* delafossite copper indium oxide: DD-r²SCANH with spin-orbit coupling DD-r²SCANH direct–fundamental gap difference E_g,dir − E_g 0.93 eV
* CeN in Fm-3m: r²SCAN formation energy from the elements -1.70 eV per atom; vs experimental value: formation enthalpy = -78 kcal/mol (298 K)
* LuZn2Ga2 in I4/mmm: r²SCAN formation energy from the elements -0.43 eV per atom
* tetragonal ThHgPb in P4/nmm: GGA-PBEsol magnetic moment per atom 0.00 μB/atom
* zinc(II) oxide: r²SCAN+rVV10 (remark: without LO-TO splitting) highest phonon wavenumber at q = 0 (without LO–TO splitting) 550 cm^-1; vs experimental value: highest zone-centre phonon = 551.7 cm⁻¹ (single crystal, 10 K, inelastic neutron scattering)
* tetragonal B2SO6 in I-42d: r²SCAN mean atomic volume 9.8 Å³ per atom
* trigonal LiCaAlN2 in P3m1: HSE calculated E_g 3.19 eV
* lanarkite-type dilead molybdate: GGA-PBEsol conduction-band effective mass 1.08 m_e
* tetragonal LiTlS in P4/nmm: r²SCAN+rVV10, averaged at 300 K mean hole effective mass m_h* 0.79 m_e
* double perovskite Ba2LuSbO6, gap: HSE06, wavelength: 266, thickness: 500: an independent-particle absorption spectrum with spin-orbit coupling (PBE, with HSE06's shift) calculated blueshift of the optical absorption onset from the electronic band gap, spin–orbit effects included 0.19 eV, polarization anisotropy of the absorption onset with spin-orbit coupling 0.00 eV, optical absorption coefficient at 266 nm including spin-orbit coupling 0.00 per μm, maximum theoretical photovoltaic efficiency of a 500 nm thick absorber layer including spin-orbit coupling 0.0 %, refractive index n at 266 nm (with SOC) 2.19, optical birefringence at λ = 266 nm with spin-orbit interaction 0.000
* NaZr2Se3 in P-6m2: anisotropic Eliashberg theory in PBEsol anisotropic Eliashberg T_c 1.0 K
* orthorhombic Pb(SCN)Cl in Pnma: r²SCAN+rVV10 formation energy from the elements -0.41 eV per atom
* hexagonal NaBaSb in P-62m: r²SCAN+rVV10 DOS effective mass of electrons m_de 0.46 m_e, lightest principal electron mass 0.17 m_e, maximum directional electron effective mass 0.85 m_e, energy separation to the next conduction band at the CBM 0.50 eV, density of states effective mass of holes m_dh 0.46 m_e, hole effective mass in the lightest direction 0.16 m_e
* tetragonal Pd2AgAu in I4/mmm: linear response in PBEsol λ 0.13
* LiTbW2O8 in P1: r²SCAN (remark: 4f levels left out) calculated E_g 4.02 eV
* triclinic Zn6Ge3Se5S7 in P1: r²SCAN with independent particles and HSE06's gap, at long wavelengths zero-frequency birefringence at the independent-particle level 0.027, n(0) (IPA) 2.49
* tetragonal RaBaZnN2 in P4/nmm: HSE06 with spin-orbit coupling where it matters conduction-band effective mass 0.79 m_e
* rocksalt barium telluride in Fm-3m: r²SCAN+rVV10 maximum Brillouin figure of merit n⁷p²/(ρv) 690 10⁻⁹ m² s/kg, orientation-averaged dn/dp 22.56 10⁻³ per GPa, maximum stress-optic coefficient 21.33 per TPa, largest longitudinal-mode acousto-optic figure of merit 28.07 10⁻¹⁵ s³/kg
* hexagonal AcNi in P63/mmc: GGA-PBEsol electron-phonon-coupling-weighted log-average phonon energy 7.9 meV, London magnetic penetration depth of the defect-free crystal 69 nm, coherence length ξ of the defect-free superconductor 634 nm, λ_ep⟨(ħω)²⟩ 65 meV²
* trigonal CaSiH in P-3m1: r²SCAN+rVV10 mean atomic volume 17.7 Å³ per atom
* tetragonal BaCu2O2 in I41/amd: HSE calculated direct band gap 2.60 eV
* orthorhombic SrPoO3 in Pnma: r²SCAN+rVV10 magnetic moment per atom 0.00 μB/atom
* TlGaAs2 in Pmc21, temperature: 300, doping: 20: r²SCAN electron conductivity effective mass m*_c (n = 10²⁰ cm⁻³, T = 300 K) 0.16 m_e, complexity factor N_v*K* at an electron doping level of 10²⁰ cm⁻³ and T = 300 K 3.0, n-type PF_max (best axis, 300 K, τ = 10 fs) 1.5 μW/(cm K²), conductivity effective mass at a hole concentration of 10²⁰ cm⁻³ and 300 K 0.53 m_e, p-type Fermi surface complexity factor N_v*K* at 10²⁰ cm⁻³ and 300 K 0.8, p-type PF_max (best axis, 300 K, τ = 10 fs) 5.4 μW/(cm K²)
* K3NaF4 in R-3m: r²SCAN, of the electrons alone, at long wavelengths refr. index 1.388, birefringence magnitude 0.006
* dolomite calcium magnesium carbonate, gap: HSE06, wavelength: 589, thickness: 500: r²SCAN with spin-orbit coupling, by independent particles and with the shift to HSE06's gap, where absorption reaches 1 per μm (remark: by direct transitions alone, 0.47 eV above the indirect gap) absorption onset (α = 1 μm⁻¹) with SOC 7.68 eV
* orthorhombic Li2PtTe in Cmcm: r²SCAN+rVV10 calculated E_g 0.00 eV
* tetragonal LiMgPt2Sb2 in P-4m2: GGA-PBEsol formation energy from the elements -0.63 eV per atom
* cubic CaCuO3 in Pm-3m: r²SCAN, from the Fermi surface average Drude plasma frequency 5.01 eV
* rhombohedral LiPt4In4 in R-3m: r²SCAN ρ 12.66 g/cm³, formation energy ΔE_cp relative to the most competing phases 50 meV atom⁻¹, cohesive energy 4.37 eV per atom, density of states at the Fermi energy 0.40 per eV per atom
* NaSbBr2F2 in C2/c: r²SCAN ρ 4.18 g/cm³, formation energy ΔE_cp relative to the most competing phases 9 meV atom⁻¹, cohesive energy 3.21 eV per atom
* rhombohedral YBeH in R-3m: a learned potential, on a structure that the potential relaxed and DFT didn't volume after relaxation with a machine-learning interatomic potential instead of DFT 14.12 Å³ per atom, energy of formation ΔE_f from a machine-learned interatomic potential at the geometry optimized with that potential rather than DFT -0.326 eV per atom, MLIP energy above competing phases (MLIP-relaxed structure, no DFT relaxation) 131 meV atom⁻¹
* trigonal Na2BaTeCl2 in P-3m1: vdW-DF-cx ρ 3.33 g/cm³